Simulation summary

Experimentally, SiC (P63mc) has a volume of 10.34 Å³/atom (diffraction). With GFN1-xTB (tight binding), we obtain for 2H-SiC a volume of 11 Å³/atom.
Calculations on W2CoNi (Fm-3m, no. 225) (at 6 GPa) with PET-OMat-S (machine-learned potential) yield a volume of 13 Å³/atom.
Experimentally, unstrained Ru2FeSn (Heusler, Fm-3m) has a saturation moment per atom of 0.825 μB (77 K, in a field of 7 kOe). With DFT-LDA, we obtain for Heusler Ru2FeSn (-1.2% biaxial strain in the (001) plane) a magnetic moment of 1.0 μB/atom.
In the lab, PbHfO3 (Pbam) shows a volume of 13.97 Å³/atom (diffraction). Calculations on PbHfO3 (R3m, no. 160) with WC yield a volume of 14 Å³/atom.
Calculations on Y2SiGeO7 (Cm, no. 8) (-3% uniaxial strain along [010]) with r2SCAN meta-GGA yield an energy relative to the unstrained cell of 3.775 meV/atom and a uniaxial stress, positive in tension of -2.727 GPa.
When InSb (F-43m) is measured, the bulk modulus is 48 GPa (zincblende, low-temperature limit). Calculations on zincblende InSb with PBE+D3(BJ) yield a bulk modulus of 41 GPa.
Calculations on CoCu4 (R-3m) with DFT (PBEsol) yield a magnetic moment of 0.3 μB/atom.
With HSE06 hybrid DFT, we obtain for SnGeSi4 (P3m1, no. 156) (remark: doubtful: the step to a band edge, which was taken from another method's bands, may not hold here) a computed band gap of 0.8 eV.
With PET-OMat-S (machine-learned potential), we obtain for FePdAgIn (F-43m, no. 216) (at 4 GPa) a lowest optical phonon at the zone centre (negative if imaginary) of 115.2 cm⁻¹.
Calculations on MoSSe (P-6m2) (+3.6% biaxial strain in the (0001) plane) with PBE+D3(BJ) yield a strain normal to the (0001) plane of -1.275 %.
Calculations on Mg3ZnO4 (C2/m) (-3.6% biaxial strain in the (001) plane) with vdW-DF-C09 yield an electron effective mass of 0.32 m_e.
With rVV10, we obtain for ScGeSbTe4 (R3m) (remark: doubtful) a density of states within about 0.2 eV of the Fermi level of 0.048 states/eV per atom.
Calculations on a sheet of W2Se3S (-2% biaxial strain in its plane) with HSE06@PBE yield a computed smallest direct gap of 2.094 eV.
Calculations on Ca3SiGe5 (R3) with PET-MAD-S 1.6 (machine-learned potential) yield a volume of 23 Å³/atom.
Calculations on Nd2CrB4 (Ibam, no. 72) with DFT (PBE) yield a lattice constant a of 8.282 Å, a lattice constant b of 10.73 Å and a lattice constant c of 5.385 Å.
Calculations on BiInAsSb (R3m, no. 160) with MACE-MPA-0 (machine-learned potential) yield a formation energy of 0.1 eV/atom.